| Formula | Symmetry | System | measured | Theory | Remark | Result |
|---|---|---|---|---|---|---|
| C28H22O2S4 | P21/c | at 2 GPa | C28H22O2S4 (P21/c): a = 10.771, b = 5.514, c = 20.877 Å (single crystal, 293 K, single-crystal X-ray diffraction, on the paper's own axes) | r2SCAN+D3(BJ) | - | lattice parameter along the a axis 10.24 Å; cell length c 20.16 Å; D_calc 1.633 g/cm3; average nearest-neighbor distance ⟨dNN⟩ 1.190 Å; d_min(H–first shell) 1.077 Å; distance from H to its farthest first-shell neighbor 1.089 Å |
| Sc4AsSe3 | #65 | +1.5% [010] uniaxial strain | - | r²SCAN | - | lattice parameter along the a axis 7.751 Å; lattice parameter b 11.13 Å; cell length c 3.855 Å; D_calc 4.911 g/cm3; average nearest-neighbor distance ⟨dNN⟩ 2.704 Å; d_min(Se–first shell) 2.735 Å |
| Ga7P2Bi2Sb3 | #160 | - | - | r²SCAN | - | lattice parameter along the a axis 4.247 Å; cell length c 72.97 Å; D_calc 5.827 g/cm3; average nearest-neighbor distance ⟨dNN⟩ 2.543 Å; d_min(Sb–first shell) 2.618 Å; distance from Sb to its farthest first-shell neighbor 2.667 Å |
| Sc2FeRuCo4C2 | #139 | - | - | r²SCAN | - | lattice parameter along the a axis 5.427 Å; cell length c 7.877 Å; D_calc 7.252 g/cm3; average nearest-neighbor distance ⟨dNN⟩ 2.087 Å |
| 2H-BaNiO3 | P63/mmc | - | a = 5.631, c = 4.808 Å (hexagonal) | HSE | - | lattice parameter along the a axis 5.644 Å; cell length c 4.778 Å; D_calc 6.148 g/cm3; average nearest-neighbor distance ⟨dNN⟩ 2.053 Å; d_min(Ba–first shell) 2.829 Å; distance from Ba to its farthest first-shell neighbor 3.012 Å |
| FeNiF6 | #148 | under an applied pressure of 4 GPa | - | r²SCAN | - | lattice parameter along the a axis 4.740 Å; cell length c 13.14 Å; D_calc 4.453 g/cm3; average nearest-neighbor distance ⟨dNN⟩ 1.881 Å; d_min(Ni–first shell) 1.887 Å; distance from Ni to its farthest first-shell neighbor 1.887 Å |
| RuBi2 | #12 | - | - | r²SCAN | - | lattice parameter along the a axis 13.56 Å; lattice parameter b 3.941 Å; cell length c 6.159 Å; D_calc 11.03 g/cm3; average nearest-neighbor distance ⟨dNN⟩ 2.742 Å; interaxial angle β in the conventional cell 108.3 deg |
| potassium pentaselenide | #12 | under an applied pressure of 1 GPa | - | HSE | - | lattice parameter along the a axis 10.48 Å; lattice parameter b 8.234 Å; cell length c 5.067 Å; D_calc 3.982 g/cm3; average nearest-neighbor distance ⟨dNN⟩ 2.669 Å; d_min(Se–first shell) 2.353 Å |
| BaRhIrSn2 | #119 | - | - | r²SCAN | - | lattice parameter along the a axis 4.486 Å; cell length c 12.03 Å; D_calc 9.192 g/cm3; average nearest-neighbor distance ⟨dNN⟩ 2.808 Å; d_min(Ir–first shell) 2.614 Å; distance from Ir to its farthest first-shell neighbor 2.614 Å |
| C2H6Zn | #14 | under an applied pressure of 2 GPa | C2H6Zn (P21/c): a = 7.457 Å (single crystal, 150 K, single-crystal X-ray diffraction, on the paper's own axes) | HSE06+D3 | - | lattice parameter along the a axis 3.724 Å; lattice parameter b 6.599 Å; cell length c 7.067 Å; D_calc 2.082 g/cm3; average nearest-neighbor distance ⟨dNN⟩ 1.185 Å; d_min(Zn–first shell) 1.932 Å |
| In3VO7 | #160 | (0001)-plane biaxial strain: +2% | - | HSE | - | lattice parameter along the a axis 8.840 Å; cell length c 7.358 Å; D_calc 5.076 g/cm3; average nearest-neighbor distance ⟨dNN⟩ 1.896 Å; d_min(In–first shell) 2.061 Å; distance from In to its farthest first-shell neighbor 2.282 Å |
| IrPt3Cu2Al3 | Pmm2 | - | - | r²SCAN | - | lattice parameter along the a axis 4.173 Å; lattice parameter b 4.291 Å; cell length c 8.175 Å; D_calc 11.18 g/cm3; average nearest-neighbor distance ⟨dNN⟩ 2.473 Å |
| Hf4MoIr3 | #139 | - | - | GGA-PBEsol | - | lattice parameter along the a axis 4.625 Å; cell length c 12.77 Å; D_calc 16.86 g/cm3; average nearest-neighbor distance ⟨dNN⟩ 2.806 Å |
| Ag2HgSnSe2Te2 | #5 | - | - | r²SCAN | - | lattice parameter along the a axis 14.04 Å; lattice parameter b 6.261 Å; cell length c 6.242 Å; D_calc 6.368 g/cm3; average nearest-neighbor distance ⟨dNN⟩ 2.661 Å; interaxial angle β in the conventional cell 115.6 deg |
| InAlPSb | #11 | (001)-plane biaxial strain: -1% | - | r²SCAN | - | lattice parameter along the a axis 3.771 Å; lattice parameter b 4.921 Å; cell length c 9.871 Å; D_calc 5.376 g/cm3; average nearest-neighbor distance ⟨dNN⟩ 2.587 Å; d_min(Al–first shell) 2.387 Å |
| BiInF6 | #148 | - | - | r²SCAN | - | lattice parameter along the a axis 5.416 Å; cell length c 15.56 Å; D_calc 5.517 g/cm3; average nearest-neighbor distance ⟨dNN⟩ 2.109 Å |
| Mn2FeGaN | #123 | - | - | r²SCAN | - | lattice parameter along the a axis 4.028 Å; cell length c 3.738 Å; D_calc 6.831 g/cm3; average nearest-neighbor distance ⟨dNN⟩ 2.103 Å |
| SiH4 | C2/c | at 2 GPa | - | HSE06+D3 | doubtful: two programs disagree under rev-vdW-DF2 | lattice parameter along the a axis 7.735 Å; lattice parameter b 4.047 Å; cell length c 7.461 Å; relative volume change -23.71 % |
| Cd3STe2 | #44 | (001)-plane biaxial strain: -3% | - | r²SCAN | - | lattice parameter along the a axis 4.351 Å; lattice parameter b 13.06 Å; cell length c 6.552 Å; D_calc 5.571 g/cm3; average nearest-neighbor distance ⟨dNN⟩ 2.637 Å; d_min(Cd–first shell) 2.541 Å |
| AuNi4Cu4In3 | P3m1 | at 3 GPa | - | GGA-PBEsol | - | lattice parameter along the a axis 4.208 Å; cell length c 10.44 Å; D_calc 10.69 g/cm3; average nearest-neighbor distance ⟨dNN⟩ 2.528 Å; average distance from the Au site to its 14 nearest neighbors 2.755 Å |
| As2SO2 | #5 | (001)-plane biaxial strain: +4.5% | - | HSE06+D3 | - | lattice parameter along the a axis 10.45 Å; lattice parameter b 4.665 Å; cell length c 5.049 Å; D_calc 3.244 g/cm3; average nearest-neighbor distance ⟨dNN⟩ 1.894 Å; d_min(O–first shell) 1.797 Å |
| PtFe6Ni7 | #123 | under an applied pressure of 4.5 GPa | - | r²SCAN | - | lattice parameter along the a axis 2.532 Å; cell length c 24.60 Å; D_calc 9.908 g/cm3; average nearest-neighbor distance ⟨dNN⟩ 2.491 Å; d_min(Fe–first shell) 2.486 Å; distance from Fe to its farthest first-shell neighbor 2.532 Å |
| RbAgHgTe2 | #119 | - | - | HSE | - | lattice parameter along the a axis 4.622 Å; cell length c 15.53 Å; D_calc 6.498 g/cm3; average nearest-neighbor distance ⟨dNN⟩ 3.111 Å |
| Ag4SF2 | #139 | - | - | HSE06+D3 | - | lattice parameter along the a axis 4.812 Å; cell length c 11.85 Å; D_calc 6.071 g/cm3; average nearest-neighbor distance ⟨dNN⟩ 2.199 Å |